Computed values

We ran r2SCAN+D3(BJ) on AgCu2Sn [R3m] (remark: doubtful: it includes the strain energy of another functional's geometry) and found that its formation energy is 0.1 eV per atom. We ran PBE on Al$_2$B$_3$N$_5$ [R3m] (uniaxial ε_[0001] = +3%, ε$_⊥$ = 0) and found that its calculated smallest direct gap is 3.463 eV. In experiments on unstrained AlN (P63mc), the volume is 10.43 Å³/atom (diffraction). We ran PBE on wurtzite aluminium nitride [P6$_3$mc] (-1.5% [11$\bar{2}$0] uniaxial strain) and found that its volume is 11 Å³ per atom. When Hg3AsBi [Cmme] (on the lattice of Cd3AsBi) is calculated with PBE, the density of states within about 0.2 eV of the Fermi level is 0.506 states/eV per atom. We ran PBEsol on ordered In$_{0.5}$Ga$_{0.5}$P$_{0.5}$Sb$_{0.5}$ [R3m] ((0001)-plane biaxial strain: -1.5%) and found that its lattice constant a is 4.165 Å, its lattice constant c is 42.21 Å, its density is 5.299 g/cm³, its mean distance to the nearest neighbour is 2.505 Å, its shortest distance from P to its first shell of neighbours is 2.357 Å and its longest distance from P to its first shell of neighbours is 2.552 Å. When AgIn$_2$Sn [P$\bar{3}$m1] is calculated with PBE (remark: doubtful), the mean Fermi velocity is 9.501 10⁵ m/s. We ran PBEsol on MnSnO3 [R3c] (at 2.5 GPa) and found that its lattice constant a is 5.363 Å, its lattice constant c is 13.98 Å, its density is 6.339 g/cm³ and its mean distance to the nearest neighbour is 2.053 Å. When Co4Cu3Al7 [P3m1] (+0.8% uniaxial strain along [11-20]) is calculated with PBE, the net magnetic moment is 0.2 μB per atom. When AlAsB$_3$N$_3$ [Pmm2] is calculated with LDA, the mean electron effective mass is 0.56 electron masses. We ran PBE on Co$_2$TiV [Pmm2] ((001)-plane biaxial strain: +1.2%) and found that its calculated band gap is 0.0 eV. We ran LDA on AsGaInN [R3m] and found that its lattice constant a is 3.593 Å, its lattice constant c is 19.56 Å, its density is 6.232 g/cm³, its mean distance to the nearest neighbour is 2.218 Å, its shortest distance from As to its first shell of neighbours is 2.474 Å and its longest distance from As to its first shell of neighbours is 2.525 Å. We ran PBEsol on In3Ga2AlP6 [P3m1] and found that its bulk modulus is 74 GPa. We ran PET-OMAD-S (machine-learned potential) on ZrCuPb [P63/mmc] (+2.4% biaxial strain in the (0001) plane) and found that its volume is 19 Å³ per atom. We ran PBEsol on Hg4Sb [R-3m] and found that its density of states within about 0.2 eV of the Fermi level is 0.373 states/eV per atom. We ran MACE-MPA-0 (machine-learned potential) on Cu$_4$Ni$_3$ [I4/mmm] (pressure: 4 GPa) and found that its volume is 11 Å³ per atom. We ran PET-MAD-S 1.6 (machine-learned potential) on ordered Al$_{0.125}$In$_{0.125}$Ga$_{0.75}$Sb [F$\bar{4}$3m] (pressure: 0.5 GPa) and found that its volume is 29 Å³ per atom. When Mg4HfN4 [P-43m] is calculated with PBE, the mean electron effective mass is 0.35 electron masses. We ran PBE0@PBE on ordered K$_{0.5}$Li$_{0.5}$Ta$_{0.5}$Nb$_{0.5}$Se$_3$ [R3] and found that its calculated band gap is 1.8 eV. We ran PBE on In$_6$NP$_3$Sb$_2$ [P3m1] (uniaxial ε_[1$\bar{1}$00] = -2.4%, ε$_⊥$ = 0) (remark: doubtful: the k-mesh, or the interpolation on it, may be too coarse) and found that its density of states within about 0.4 eV of the Fermi level is 0.098 states/eV per atom. We ran PBE+D3(BJ) on S$_4$WZr [P$\bar{6}$m2] and found that its bulk modulus is 54 GPa. We ran PBEsol on MgZn3O4 [P3m1] (-2% uniaxial strain along [0001]) and found that its lattice constant a is 3.273 Å, its lattice constant c is 10.16 Å, its density is 5.013 g/cm³, its mean distance to the nearest neighbour is 1.970 Å, its shortest distance from Mg to its first shell of neighbours is 1.961 Å and its longest distance from Mg to its first shell of neighbours is 1.979 Å. When Fe3Co2Mn [P-3m1] is calculated with PBE, the density of states within about 0.2 eV of the Fermi level is 0.898 states/eV per atom, the spin polarisation near the Fermi level is 38.36 % and the largest spin moment on one atom is 2.664 μB. When titanium monoaluminide [P$\bar{6}$m2] ((11$\bar{2}$0)-plane biaxial strain: -1.6%) is calculated with EAM (force field), the volume is 17 Å³ per atom. We ran PBE on RuSi$_2$ [Fm$\bar{3}$m] and found that its density of states within about 0.2 eV of the Fermi level is 0.772 states/eV per atom and its mean Fermi velocity is 5.398 10⁵ m/s. When PtBi [P63/mmc] (on the lattice of PtSn) is calculated with PBEsol, the mean distance to the nearest neighbour is 2.731 Å and the mean distance from the Bi site to its 6 nearest neighbours is 2.742 Å. When In$_2$N$_5$Sc$_2$Y [R3m] ((0001)-plane biaxial strain: +1.5%) is calculated with PBE, the volume is 13 Å³ per atom. We ran rSCAN on Ba$_3$HfO$_9$Ti$_2$ [P4/mmm] (+2% [001] uniaxial strain) and found that its calculated band gap is 2.0 eV. When thortveitite-type magnesium diarsenate (uniaxial ε_[100] = +2%, ε$_⊥$ = 0) is calculated with PBE, the mean distance to the nearest neighbour is 1.781 Å, the shortest distance from As to its first shell of neighbours is 1.706 Å and the longest distance from As to its first shell of neighbours is 1.748 Å. When GaN5O14 [I-4] (+4.5% biaxial strain in the (001) plane) is calculated with r2SCAN+D3(BJ), the calculated smallest direct gap is 1.870 eV. We ran GFN1-xTB (tight binding) on PtNi3Si4 [Pm] (remark: doubtful: it relaxed to a cell whose proportions differ from the given one's by over 8%) and found that its volume is 15 Å³ per atom. When AsGaPTl [Pmm2] (-1% [001] uniaxial strain) is calculated with HSE06 (remark: doubtful: the step to a band edge, which was taken from another method's bands, may not hold here), the calculated band gap is 0.0 eV. When MgSn3O4 [P4mm] is calculated with optB88-vdW, the volume is 19 Å³ per atom.